| crystal | space group | case | functional | result | experimental value |
|---|---|---|---|---|---|
| RbLa3Hf4Sb2Te2O24 | P1, No. 1 | - | DFT-HSE06 | calculated smallest valence-to-conduction band separation at the same k-point 4.76 eV | - |
| K2AcF5 | Cmcm | - | DFT-r2SCAN | calculated VBM–CBM gap 6.77 eV | - |
| TcFe2Co | Fm-3m | (110) surface, slab: large | learned potential, on a structure that it relaxed and DFT didn't | MLIP adsorption energy of N (MLIP-relaxed structure, no DFT relaxation) -1.49 eV; MLIP adsorption energy of O (MLIP-relaxed structure, no DFT relaxation) -1.01 eV; E_ads(N) − E_ads(O) from an MLIP (MLIP-relaxed structure, no DFT relaxation) -0.48 eV | - |
| LiBe2BO4 | Pc | - | DFT-r2SCAN | V/N 7.0 Å^3/atom | - |
| Heusler Co2HfSn | - | - | DFT-r2SCAN | V/N 15.0 Å^3/atom | volume = 15.03 Å³/atom (diffraction) |
| LiAl5S8 | F-43m, No. 216 | treated as non-magnetic | r2SCAN+rVV10 | V/N 17.7 Å^3/atom | - |
| Hf2TeO7 | P21/c | - | DFT-r2SCAN | ΔH_f -2.60 eV per atom | - |
| Zn16Sn8Si8BiP31 | P1, No. 1 | - | r2SCANh | calculated E_g^SOC 1.63 eV; mass per unit volume 4.20 g/cm³; decomposition energy (negative if stable) 27 meV atom⁻¹ | - |